Compound  Space group  Case  Theory  Remark  Result  observed
U2Nb  P6/mmm  -  PET-MAD-S 1.6 (machine-learned potential)  -  wavenumber of the lowest-lying optical phonon at the Brillouin zone centre (negative if imaginary) 21.49 cm-1  -
Fe6GaGe  P-6m2  -  revTPSS  -  total magnetic moment per atom 1.68 μB/atom  -
Sn2HfGeO6  R3  -  DFT (LDA)  doubtful: it includes the strain energy of another functional's geometry  E_form -2.30 eV per atom  -
GdAgSe2  I41md  -  hybrid DFT (HSE06)  -  calculated energy band gap 1.46 eV  -
LaSnSbO6  P-31c  -  DFT (r2SCAN)  -  energy per atom referenced to the P312 atomic arrangement -0.334 meV atom⁻¹  -
Zr2InB  R-3m  -  DFT (r2SCAN)  -  calculated energy band gap 0.00 eV  -
La2FeTe  R-3m  -  DFT (LDA)  -  total magnetic moment per atom 0.33 μB/atom  -
Sn3Ge12Si  R3m  -1.6% biaxial strain in the (0001) plane  DFT (r2SCAN)  -  strain along the (0001) plane normal 0.653 %  -
La4CoBi2  Cmmm  -  DFT (r2SCAN)  -  V/N 30.9 A^3/atom  -
γ-brass Cu9In4  -  under 7.5 GPa  DFT (PBEsol)  without LO-TO splitting  top zone-centre optical mode 260 cm-1  -
IrAsTe  Pmn21  -  DFT (PBEsol)  -  V/N 20.4 A^3/atom  -
rock-salt YAs  -  -  MS2  -  V/N 24.4 A^3/atom  volume 24.21 Å³/atom (diffraction)
NbWTi2O8  C222  -  DFT (PBEsol)  -  V/N 11.2 A^3/atom  -
Ru8Ga  I4/mmm  in the unit cell of Co8Ga  DFT (PBEsol)  -  density of states within about 0.2 eV of the Fermi energy 0.627 states/eV per atom  -
YIrGe2  Cmcm  -  DFT (r2SCAN)  -  density of states within about 0.2 eV of the Fermi energy 0.402 states/eV per atom; polycrystalline shear modulus in the Voigt-Reuss-Hill approximation 36.63 GPa; polycrystalline Young's modulus (Hill) 100.1 GPa; polycrystalline Poisson's ratio ν (Hill average) 0.366; polycrystalline longitudinal elastic wave velocity v_l 4.349 km/s; transverse wave speed c_T in a polycrystalline solid 2.001 km/s  -
Co3Ni  R-3m  -3% biaxial strain parallel to (0001)  DFT (LDA)  -  density of states within about 0.2 eV of the Fermi energy 1.151 states/eV per atom; mean Fermi velocity ⟨v_F⟩ 3.016 10⁵ m/s; spin polarization P close to the Fermi level -55.52 %; maximum spin magnetic moment on a single atom 1.508 μB  -